Calculations on monoclinic ordered Bi₂Te₂.₅S₀.₅ in Cm, #8 with rev-vdW-DF2 yield a magnetization M of 0.00 μ_B/atom. Calculations on triclinic Sr₆Nb₂O₁₁ in P1, #1 with DFT-HSE06 (remark: without LO-TO splitting) yield a maximum zone-center phonon frequency (no LO-TO splitting) of 796 1/cm. With r2SCAN+U, we obtain for orthorhombic CaMnSnO₄ in Pnma, #62 a calculated Kane parameter E_p for the transition across the lowest direct bandgap of 0.04 eV, a calculated optical absorption edge minus bandgap of 0.80 eV, a Δn at 589 nm of 0.071 and an index of refraction n for 589 nm light of 2.10. With r2SCAN+rVV10, we obtain for SnSiTe2 in Pm a ΔE_f of 0.02 eV atom⁻¹. Calculations on ε-Hf₃N₂ with DFT-r2SCAN yield a λ_ep⟨(ħω)²⟩ with the r²SCAN functional of 425 meV² and an Allen-Dynes logarithmic average frequency ω_ln calculated with the r2SCAN functional of 24.4 meV. With r2SCAN+rVV10, we obtain for melilite-type Na₂LiBe₂F₇ an atomic volume of 11.1 Å³/atom. When Na2LiBe2F7 (P-421m) is measured, the volume is 11.63 Å³/atom (diffraction). With DFT-r2SCAN, we obtain for La3HgO2 in Immm a magnetization M of 0.00 μ_B/atom. Calculations on the (118) surface of YPd7As2 in I4/mmm with DFT-r2SCAN yield an E_surf of 1.17 J m⁻². With DFT-r2SCAN, we obtain for cubic Li₂NiGa in F4̄3m, #216 a mass density of 4.77 g/cc, a formation energy with respect to competing phases of 16 meV/atom, an energy of cohesion of 2.92 eV atom⁻¹ and a N(E_F) of 0.43 per eV per atom. With DFT-r2SCAN, we obtain for cubic Ni₂TiIn in Fm3̄m, #225 a mass density of 8.33 g/cc, a formation energy with respect to competing phases of 22 meV/atom, an energy of cohesion of 4.47 eV atom⁻¹ and a N(E_F) of 0.87 per eV per atom. With r2SCAN+rVV10, we obtain for the (0001) surface of trigonal SrMg₅Bi₄ in P3̄m1, #164 an E_vac − E_VBM of 4.12 eV. Calculations on tetragonal ordered ZnSn₀.₅Si₀.₅As₂ in I4̄, #82 with DFT-r2SCAN yield a lattice thermal conductivity along the most conductive direction at 300 K (BTE, r2SCAN) of 15.14 W m⁻¹ K⁻¹. With GW (G₀W₀@r2SCAN), we obtain for orthorhombic Na₂ZnBr₄ in Pnma, #62 (start: r²SCAN) a calculated band-gap energy of 6.66 eV. With Boltzmann equation in r2SCAN+U, we obtain for monoclinic NiTeO₄ in P2₁/c, #14 a wave-like tunneling fraction of the lattice thermal conductivity at 300 K from the Boltzmann transport equation with r2SCAN+U of 1.13 % and a mean relative phonon linewidth at 300 K (BTE, r2SCAN+U) of 0.91 %. With r2SCAN+rVV10, we obtain for monoclinic ordered AgGaTe₁.₅Se₀.₅ in C2, #5 a calculated band-gap energy of 0.77 eV. With DFT-r2SCAN, we obtain for tetragonal HfGeO₄ in I4₁/a, #88 (remark: without LO-TO splitting) a maximum zone-center phonon frequency (no LO-TO splitting) of 800 1/cm. Calculations on tetragonal RhPd₂Be₃ in P4/mmm, #123 with DFT-r2SCAN yield an ω_p,mid/ω_p,max (principal values) of 1, a flat-surface solar absorptance of 40 %, a light transmittance τ_v of a layer of thickness 10 nm under daylight illumination of 24 %, a −ε′/ε″ (633 nm) of 0.10, a reflectivity R(λ = 633 nm) of 56 % and a variation of reflectance R with polarisation at 633 nm of 0 points. With phonons at Γ and the response to a field (r2SCAN), we obtain for wolframite-type ZnWO₄ an ε_static as supplied to AMSET of 17.8 and an effective polar optical phonon energy of 62 meV. With r2SCAN+rVV10, from the Fermi surface, we obtain for β-Sr₂GeN₂ a mean intraband plasma frequency of 0.73 eV. Calculations on tetragonal ordered Mg₀.₂₅Cd₀.₇₅Se in I4̄2m, #121 with strained cells' stresses (r2SCAN+rVV10) yield a longitudinal elastic modulus (AMSET input) of 73 GPa. Calculations on cubic NiO in Fm3̄m, #225 with r2SCAN+U yield a Λ_50 (r2SCAN+U phonon BTE, 300 K) of 161.2 nm and a relative weight of four-phonon processes in the scattering of heat-conducting phonons at 300 K (r2SCAN+U Boltzmann transport) of 9.0 %. Calculations on orthorhombic Er₄GeS₂ in Cmcm, #63 with DFT-r2SCAN yield a shear modulus of 46 GPa and a tensile modulus of 118 GPa. With an optimally tuned hybrid (PBE-based, with a spin-orbit correction), we obtain for spinel MgSc₂Te₄ a calculated energy difference ΔE_g between the smallest direct and fundamental band gaps using the optimally tuned (OT) hybrid of 0.00 eV. Calculations on V3Te2 in I4/mmm with r2SCAN+rVV10, for the best-conducting or the mean polarisation (remark: above a zero of ε1 at 0.46 eV that is too damped to count) yield a ħω_p of the lowest plasmon (most conductive polarisation or polarisation average) of 18.98 eV. Calculations on monoclinic Sc₃SbS₂ in C2/c, #15 with r2SCAN with the coupling to phonons yield a r2SCAN Sommerfeld coefficient of 11.35 mJ/(mol K²). Calculations on rhombohedral ZnAlPS in R3m, #160 with DFT-HSE06 yield a calculated E_g^dir of 3.14 eV. Calculations on tetragonal Zr₄CuAs in I422, #97 with DFT-r2SCAN yield a shear modulus of 52 GPa and a tensile modulus of 137 GPa. With ensemble Monte Carlo (on r2SCAN's valleys corrected by HSE06, with an input set by hand), we obtain for orthorhombic Ca₂CdAs₂ in Cmc2₁, #36 (bands: hse06, direction: fastest, kelvin: 300, field: 100, length: 50, height: 0.56) (remark: with an input chosen by hand) a mean electron velocity over the first 50 nm of travel (E = 100 kV/cm) of 2.26 10⁷ cm/s and a MC-simulated electron mobility μ_n along the applied field of 590 cm² V⁻¹ s⁻¹. With DFT-r2SCAN, we obtain for cubic Al₂Si in Fm3̄m, #225 a calculated band-gap energy of 0.00 eV. Calculations on monoclinic ordered HgGeAs₀.₅P₁.₅ in C2, #5 with DFT-HSE06 yield a calculated E_g^dir of 0.49 eV. Calculations on the (100) surface of orthorhombic Hf₄PdCu in Cmmm, #65 with DFT-PBEsol yield an electron work function of 3.93 eV. With DFT-r2SCAN, we obtain for the (111) surface of orthorhombic Ce₃Sn₅ in Cmcm, #63 an electron work function of 3.91 eV.